Calculated properties

| compound | space group | system | functional | remark | top zone-centre optical mode [cm^-1] | expt. |
|---|---|---|---|---|---|---|
| hexagonal YSi2 | - | - | optB88-vdW | without LO-TO splitting | 377 | - |
| MgLaSn | P4/nmm | - | MACE-MPA-0 (machine-learned potential) | without LO-TO splitting | 220 | - |
| HfSe2 | #29 | - | r2SCAN | without LO-TO splitting | 234 | - |
| rhombohedral ScCuO2 | - | -1.6% [1-100] uniaxial strain | PBEsol | without LO-TO splitting | 695 | - |
| TlBr2I | #194 | - | MACE-MPA-0 (machine-learned potential) | doubtful: it relaxed to a cell whose proportions differ from the given one's by over 8%; without LO-TO splitting | 221 | - |
| YbNi4Cd | #216 | biaxially strained by -3% in the (111) plane | r2SCAN | without LO-TO splitting | 339 | - |
| SrCuO6I | #149 | -0.75% [1-100] uniaxial strain | PBEsol | without LO-TO splitting | 681 | - |
| LaAlCN2O2 | #156 | - | PBEsol | without LO-TO splitting | 2096 | - |
| MoFeCoPb | #216 | - | PET-OMat-S (machine-learned potential) | without LO-TO splitting | 178 | - |
| In2S3 | C2/m | on the lattice of Sn2S3 | LDA | without LO-TO splitting | 285 | unstrained In2S3 (beta, I41/amd): highest zone-centre phonon 368 cm⁻¹ (300 K, Raman) |
| glaserite-type K3LuV2O8 | - | - | PBEsol | without LO-TO splitting | 955 | - |
| SrGeS2 | #166 | - | HSE06 | without LO-TO splitting | 257 | - |